Calculated properties

DD-r2SCANH with spin-orbit coupling run on CuP₂ in P2₁/c, r2SCAN-optimized structure finished: calculated bandgap = 1.35 eV [measured: band gap 1.51 eV (optical absorption edge at room temperature)]
BLYP run on Cu2CoSnS4 in I-42m finished: average volume per atom = 21.0 Å3/atom [measured: volume 19.63 Å³/atom (diffraction)]
r2SCAN meta-GGA run on IrSn₂ in Fm3̄m finished: cohesive energy E_coh = 4.81 eV/atom
LAK run on FeB-type TiSi finished: a = 6.552 Å, length of lattice vector b = 3.639 Å, c = 5.020 Å [measured: a = 6.55, b = 3.64, c = 4.99 Å (published cell of synthetic TiSi, on the paper's own axes)]